Computed values

| Compound | Space group | Case | Method | Mn⁴⁺ ²E emission energy [eV] |
|---|---|---|---|---|
| hafnium(IV) selenite | P2_1/c | ion: Mn4+ | a hybrid's calculation of manganese's light (HSE06 ΔSCF on r²SCAN+U's structure, scaled to measurement) | 1.83 |